DFT results

We ran r2SCAN on BaZnInGa₂ (Imm2) and found that its lattice parameter a is 4.569 Å, its length of lattice vector b is 4.589 Å, its c is 11.35 Å, its mass density is 6.377 g/cc and its mean distance to the closest neighbouring atom is 2.824 Å. When MgSc2In (P4/mmm) is calculated with r2SCAN, the lattice parameter a is 4.576 Å, the c is 4.286 Å, the mass density is 4.239 g/cc and the mean distance to the closest neighbouring atom is 3.135 Å. We ran PBEsol on Mo₄MgGeC₂ (P-6m2) and found that its atomic volume is 14 Å³ per atom. We ran r2SCAN on ordered NbGa₀.₅Al₁.₅ (R-3m) (under 6 GPa) and found that its min. optical phonon freq. at Γ (imag. as negative) is 112.2 cm^-1. We ran r2SCAN on Fe₃Mo₃Pt₂ (R32) (remark: doubtful: it relaxed to a cell whose proportions differ from the given one's by over 8%) and found that its density of states within about 0.2 eV of the Fermi energy is 0.969 states/eV per atom, its spin polarization near the Fermi level is 0.34 % and its maximum site-projected spin moment is 2.765 μ_B. We ran r2SCAN on Ag2HgPbS2Te2 (Fmm2) and found that its mass density is 6.548 g/cc, its mean distance to the closest neighbouring atom is 2.617 Å, its lattice parameter a is 8.524 Å, its length of lattice vector b is 8.955 Å, its c is 12.53 Å and its mean distance between the lead site and the 4 closest atoms is 2.753 Å. We ran PBEsol on Mg₂YAu₂ (I4/mmm) and found that its density of states within about 0.2 eV of the Fermi energy is 0.518 states/eV per atom, its C11 is 80.76 GPa, its C12 is 82.69 GPa, its C13 is 66.53 GPa, its C33 is 142.7 GPa and its C44 is 24.71 GPa. We ran PBEsol on MgCu₂Ga (Fm-3m) (remark: without LO-TO splitting) and found that its ω_max(Γ) is 289 cm^-1. We ran PBEsol on ordered Mg₀.₇₅Zn₀.₂₅O (Pmm2) (+1.5% biaxial strain parallel to (001)) and found that its calculated smallest direct gap is 2.695 eV. We ran r²SCAN+D4 on Li2AlInSe4 (I-4) (remark: without LO-TO splitting) and found that its ω_max(Γ) is 369 cm^-1. When La₂Pd₂SnAs (P-6m2) is calculated with HSE06, the density of states within about 0.2 eV of the Fermi energy is 0.412 states/eV per atom. We ran PBEsol on Sr4O2I3Br (Cm) and found that its static relative permittivity is 11. We ran r2SCAN on Ti₃Rh₂Ag (P4/mmm) (remark: doubtful) and found that its density of states within about 0.2 eV of the Fermi energy is 0.801 states/eV per atom. When fcc Cu is calculated with PBEsol, the density of states within about 0.2 eV of the Fermi energy is 0.299 states/eV per atom, the ⟨v_F⟩ is 10.85 10⁵ m/s, the direction-averaged Drude plasma frequency is 9.073 eV and the mean ρ_0 × λ over crystal directions is 6.520 10⁻¹⁶ Ω m². In the lab, it shows a plasma energy of 9.3 eV (bulk, Drude parameter). When MnFe₂Ni (I4/mmm) (+1% biaxial strain parallel to (001)) is calculated with r2SCAN (remark: doubtful: it relaxed to a cell whose proportions differ from the given one's by over 8%), the net magnetic moment μ is 2.4 μB/atom. We ran LDA+U on Hf₂SnSiO₈ (Cmm2) and found that its atomic volume is 11 Å³ per atom. We ran HSE06 on CsAuHgTe₂ (Cmme) and found that its conduction-band effective mass is 0.48 m0. We ran MN12-SX on SrAl₂C₂ (P-3m1) and found that its calculated band-gap energy is 1.2 eV. When RbTaAs2 (I-42d) is calculated with TASK, the calculated band-gap energy is 0.7 eV. When Mg₂Zn₂STe₃ (Pmm2) (+3% [100] uniaxial strain) is calculated with PBEsol (remark: without LO-TO splitting), the ω_max(Γ) is 336 cm^-1. When Sc₂Ag₃ (I4/mmm) (under 2.5 GPa) is calculated with PET-OMat-S (machine-learned potential), the atomic volume is 19 Å³ per atom. When Ni₂PdSn (Cmcm) is calculated with r2SCAN, the density of states within about 0.2 eV of the Fermi energy is 0.495 states/eV per atom. We ran optB88-vdW on Ba₃BrCl₅ (Amm2) and found that its harmonic average of the effective mass of holes over crystal directions is 2.564 m0 and its alloy formation enthalpy from the P-62m parent compounds BaBr₂ and BaCl₂ is 20.14 meV atom⁻¹. We ran PBEsol on monoclinic Sc₂O₃ (+0.75% [001] uniaxial strain) (remark: without LO-TO splitting) and found that its ω_max(Γ) is 668 cm^-1. In experiments on unstrained Sc2O3 (Ia-3), the highest zone-centre phonon is 669 cm⁻¹ (powder, Raman). We ran PET-MAD-S 1.6 (machine-learned potential) on BeCd₂ZnTe₄ (R3m) and found that its C44 is 16.10 GPa, its Poisson's ratio (Hill) is 0.309, its polycrystalline longitudinal sound velocity is 3.511 km/s, its transverse wave speed c_T in a polycrystalline solid is 1.845 km/s and its Debye temperature from elastic wave velocities is 197.1 K. We ran r2SCAN on HfVGa (P4/nmm) and found that its atomic volume is 17 Å³ per atom. When TiSn3Te4S4 (P2/m) is calculated with r²SCAN+rVV10, the density of states within about 0.4 eV of the Fermi energy is 0.256 states/eV per atom and the Γ-point frequency of the computational cell's topmost phonon branch is 297.1 cm^-1. We ran HSE06 on Al₃NP₂ (P3m1) and found that its atomic volume is 17 Å³ per atom. We ran HSE06 on InN (F-43m) and found that its calculated smallest direct gap is 0.539 eV. When it is measured, the band gap is 0.61 eV (zincblende, direct). We ran PBEsol+DMFT on TlCdRhI₆ (P312) and found that its calculated band-gap energy is 1.6 eV. We ran PET-OMAD-S (machine-learned potential) on ordered ZnSe₀.₅Te₀.₅ (P3m1) and found that its min. optical phonon freq. at Γ (imag. as negative) is 44.38 cm^-1, its mean κ_lat (T = 300 K) is 10.58 W/m·K, its κ_L perpendicular to c at 300 K is 10.81 W/m·K, its κ_L along the c axis at 300 K is 10.12 W/m·K and its orientation-averaged phonon thermal conductivity at 300 K for isotopically pure material is 11.01 W/m·K. When AlCu (P6/mmm) (+1.2% uniaxial strain along [1-100]) is calculated with HSEsol, the atomic volume is 15 Å³ per atom. Experiment gives unstrained AlCu (C2/m) a volume of 14.03 Å³/atom (diffraction).